MnCu2Ga (space group P4/mmm) | r²SCAN-L (remark: not the ground state) | net magnetic moment 0.79 μB per atom
Mn2RuC6As6 (space group P-31m) | WC | net magnetic moment 0.67 μB per atom
SmNi2P2 (space group Fmmm), ε_biax = +3% in the (001) plane | DFT-PBEsol | net magnetic moment 0.00 μB per atom
VRuTaO6 (space group P42nm) | DFT-HSE06 | net magnetic moment 0.22 μB per atom
VSe (space group P63/mmc), ε_biax = -0.8% in the (0001) plane | DFT-HSE06 (remark: not the ground state) | net magnetic moment 1.50 μB per atom
Rh10NiPt (space group I4/mmm) | DFT-HSE06 | net magnetic moment 0.32 μB per atom
MnRh (space group Pm-3m), +0.8% biaxial strain in the (110) plane | DFT-r2SCAN | net magnetic moment 2.08 μB per atom
FeCo2Al4 (space group I4/mmm) | WC | net magnetic moment 0.00 μB per atom
Cu2MnSnOSe3 (space group Cm) | DFT-r2SCAN | net magnetic moment 0.62 μB per atom
K3EuBi2S6 (space group C2/m) | DFT-PBEsol | net magnetic moment 0.50 μB per atom
MnZnSn2O6 (space group R3) | DFT-PBEsol | net magnetic moment 0.50 μB per atom
CaNi4O8 (space group R-3m) | HISS | net magnetic moment 0.15 μB per atom
γ-Ni2SiO4, ε_biax = +3% in the (111) plane | vdW-DF | net magnetic moment 0.57 μB per atom
Co3Zn (space group P-6m2) | DFT-HSE06 | net magnetic moment 1.37 μB per atom
D019 Fe3Sn, ε_biax = +2.4% in the (0001) plane | HSE12s (remark: doubtful: the cells may be in different spin or electronic states, so their differences needn't come from the stated change) | net magnetic moment 2.38 μB per atom [experimental value: Fe3Sn (P63/mmc): net moment 1.7 μB/atom (at 2 K, by SQUID magnetometry, on a single crystal)]
Pt7Ni (space group Fm-3m) | PBEsol+SOC (remark: doubtful) | net magnetic moment 0.17 μB per atom